We ran PBEsol on SrBa$_3$Ge$_2$S$_8$ (space group Pm, monoclinic) and found that its volume is 26.2 Å³ per atom. When RuTiAs (space group P$\bar{6}$2m, hexagonal) is calculated with MS-PBEl, the volume is 14.9 Å³ per atom. When RbCsSeF$_6$ (space group P3m1, trigonal) is calculated with PBEsol, the volume is 17.9 Å³ per atom. We ran MACE-MPA-0 (machine-learned potential) on BaSrGe2O6 (space group Fm-3m) and found that its volume is 12.0 Å³ per atom. When GaS (space group P63/mmc) is calculated with r2SCAN+D3(BJ), the volume is 17.7 Å³ per atom. We ran r2SCAN-L on Pd2Au2Zn (space group I4/mmm) and found that its volume is 15.9 Å³ per atom. When AlAuTa (space group P4/nmm, tetragonal) is calculated with PET-OMat-S (machine-learned potential), the volume is 17.4 Å³ per atom. When CsK2Br3 (space group Immm) is calculated with r²SCAN, the volume is 40.6 Å³ per atom. When BiPdCe (space group P6$_3$/mmc, hexagonal) is calculated with r²SCAN, the volume is 25.9 Å³ per atom. When CrMgO$_4$ (space group I4$_1$/amd, tetragonal) is calculated with r²SCAN, the volume is 11.3 Å³ per atom. In the lab, CrMgO4 (Cmcm) shows a volume of 11.78 Å³/atom (diffraction). We ran optB88-vdW on tetragonal perovskite HfSrO$_3$ (+0.75% (110) biaxial strain) and found that its volume is 13.9 Å³ per atom. We ran r2SCAN+D3(BJ)-ATM on kesterite SnZnAgCuS$_4$ and found that its volume is 21.0 Å³ per atom. When Al$_2$CoLaLi (space group P4/mmm, tetragonal) is calculated with r²SCAN, the volume is 19.3 Å³ per atom. We ran PBEsol on InTi$_2$LaC (space group P4/mmm, tetragonal) and found that its volume is 19.2 Å³ per atom. We ran r²SCAN on Rb2CdFCl3 (space group Immm) and found that its volume is 27.6 Å³ per atom. We ran HSE12+SOC on Sr2PdPtH8 (space group C2/m) and found that its volume is 12.4 Å³ per atom. We ran optPBE-vdW on gamma-GeSe (space group P6$_3$mc, hexagonal) and found that its volume is 25.7 Å³ per atom. Measurements on GeSe (Pnma) find a volume of 22.57 Å³/atom (diffraction). We ran r²SCAN on AgLuSSe (space group R$\bar{3}$m, rhombohedral) and found that its volume is 22.5 Å³ per atom. When PbIr$_2$Ge (space group P$\bar{6}$m2, hexagonal) is calculated with PBEsol, the volume is 18.4 Å³ per atom. When Co2Al2Si (space group P-3m1) is calculated with r²SCAN, the volume is 12.7 Å³ per atom. When AgCuSc$_2$Se$_4$ (space group Cm, monoclinic) (at a pressure of 1.5 GPa) is calculated with SevenNet-l3i5+D3(BJ) (machine-learned potential), the volume is 20.8 Å³ per atom. We ran PBEsol on ScHfW4 (space group F-43m) and found that its volume is 17.9 Å³ per atom. We ran PBEsol on FeCd3Se4 (space group P-42m) and found that its volume is 26.3 Å³ per atom. We ran PBEsol on Ti$_3$HfC$_2$As$_2$ (space group P3m1, trigonal) and found that its volume is 13.5 Å³ per atom.